{"formula": "CoNiBe2", "sg": "Fm-3m", "xc": "r2SCAN", "r2SCAN electron-phonon resistivity at 300 K in the lowest-resistivity direction [uOhm cm]": 3.40, "resistivity anisotropy ρ_max/ρ_min (r2SCAN)": 1, "phonon contribution to the electrical resistivity at 77 K (Ziman formula) [uOhm cm]": 0.25, "phonon-limited (1/ρ)(dρ/dT) at T = 300 K from r2SCAN [% per K]": 0.45, "electron transport lifetime τtr at 300 K (Drude model, r2SCAN) [fs]": 39.2, "ħω_p (r²SCAN) [eV]": 6.06}
{"formula": "Sr2PH", "sg": "No. 225", "xc": "r2SCAN+rVV10", "calculated bandgap energy [eV]": 2.01}
{"formula": "sodium palladium hydride (NaPd3H2)", "sg": "No. 65", "xc": "isotropic Eliashberg theory in PBEsol", "superconducting Tc within the isotropic approximation to Eliashberg theory [K]": 0.2}
{"formula": "Ru3OsB8", "sg": "Pmm2", "xc": "r2SCAN", "net spin moment [μ_B/atom]": 0.00}
{"formula": "MgCu2-type YNi2", "xc": "r2SCAN", "cell volume per atom [Å³ per atom]": 15.1, "experiment": "volume 15.26 Å³/atom (diffraction)"}
{"formula": "scandium hafnium titanium nitride (ScHfTi2N4)", "sg": "No. 156", "xc": "r2SCAN", "net spin moment [μ_B/atom]": 0.00}
{"formula": "Sr2MgTeO6", "sg": "No. 87", "xc": "a calculation of effective masses (r2SCAN on HSE06's structure, without spin-orbit coupling)", "average effective mass of holes [mₑ]": 1.93, "DOS effective mass of electrons mde [mₑ]": 0.44, "m*e along the lightest axis [mₑ]": 0.42, "electron effective mass in the heaviest direction [mₑ]": 0.47, "energy separation to the next conduction band at the CBM [eV]": 2.52, "DOS effective mass md* for holes [mₑ]": 7.31}
{"formula": "matlockite-type BaIF", "sg": "P4/nmm", "xc": "r2SCAN", "density ρ [g/cm3]": 5.34, "ΔE vs. competing phases [meV/atom]": -65, "E_coh [eV/atom]": 4.59, "experiment": "BaIF (P4/nmm): density 5.45 g/cm³ (Eu-doped)"}